Calculated properties

| Crystal | Space group | Case | Functional | Volume [Å3/atom] | measured |
|---|---|---|---|---|---|
| Ga1 In3 S1 Se3 | #160 | under an applied pressure of 3 GPa | HSE06+D3(BJ) | 24 | - |
| Lu2 O5 Ti1 | #15 | - | SevenNet-l3i5 (machine-learned potential) | 13 | - |
| Ca1 Sb1 Sr1 | #139 | under an applied pressure of 2 GPa | LDA+SOC | 30 | - |
| Se1 Ta2 | #129 | uniaxial [100] strain of +1.6% | r2SCAN+D3(BJ) | 19 | unstrained Se1 Ta2 (P4/nmm): volume 18.67 Å³/atom (diffraction) |
| Cu2CdGeSe2S2 | P1 | - | DFT-HSE06 | 22 | - |
| Ca1 O3 Zn2 | #157 | - | DFT-PBEsol | 13 | - |
| Hf3 Nb1 Ru2 Zn2 | #107 | - | DFT-PBEsol | 17 | - |
| Au6 Cd1 Pd1 | #139 | under an applied pressure of 4 GPa | rVV10 | 18 | - |
| La3 P2 S1 | #71 | - | DFT-r2SCAN | 27 | - |
| Ga1 Ir1 | #194 | - | WC | 16 | Ga1 Ir1 (Pm-3m): volume 13.55 Å³/atom (diffraction) |
| Al2 Mo1 Pt3 | #123 | - | DFT-r2SCAN | 15 | - |
| Al3 Br2 Hg3 I1 S3 | #157 | - | optB88-vdW | 29 | - |
| Ba1 Mg2 S2 Se1 | #71 | uniaxial [001] strain of +3% | DFT (LDA) | 23 | - |
| zircon-type yttrium arsenate | - | - | DFT-PBEsol | 13 | volume 12.40 Å³/atom (diffraction) |
| TiSi2-type titanium digermanide | - | biaxially strained by -1% in the (001) plane | MS-PBEl | 16 | unstrained TiGe2 (Fddd): volume 15.97 Å³/atom (diffraction) |
| As1 F5 K2 | #107 | - | DFT-PBEsol | 17 | - |
| Ag1 As4 Au2 Ba4 Cu1 | #44 | - | DFT-PBEsol | 26 | - |
| Sr2MgTeO6 | C2/m | - | DFT-PBEsol | 12 | - |
| Se1 Te3 Zn4 | #156 | - | DFT-HSE06 | 28 | - |
| Ag1 Na1 Rb2 Se4 Ti1 | #21 | - | AM05 | 32 | - |
| Cd1 H6 Mg1 Sr1 | #149 | - | PET-OMat-S+D3(BJ) (machine-learned potential) | 13 | - |
| Al1 In1 N3 Sc1 | #156 | biaxially strained by +1% in the (0001) plane | OFR2 | 11 | - |
| C2 Hf1 Ti1 W1 | #160 | - | SevenNet-0 (machine-learned potential) | 13 | - |
| Al4 As2 P1 Sb1 | #82 | - | r2SCANh | 24 | - |
| Cd1 Mg1 Se3 Zn1 | #44 | - | DFT-r2SCAN | 26 | - |
| Au1 La1 O2 | #166 | - | DFT (LDA) | 19 | - |
| Au1 Cl3 K4 | #221 | - | N12-SX | 33 | - |
| O4 Sn1 Zr1 | #65 | - | PET-OMAD-S (machine-learned potential) | 12 | - |
| Se4 Sn1 Zn2 | #121 | - | SG4 | 25 | - |
| F6 Sr1 V1 Zn1 | #149 | - | DFT (LDA) | 14 | - |
| δ-gallium selenide | - | uniaxial [1-100] strain of +2% | r2SCAN+D3(BJ) | 25 | unstrained GaSe (P63mc): volume 24.41 Å³/atom (diffraction) |
| Cd2Sn2SeTe3 | R3m | - | DFT-PBEsol | 28 | - |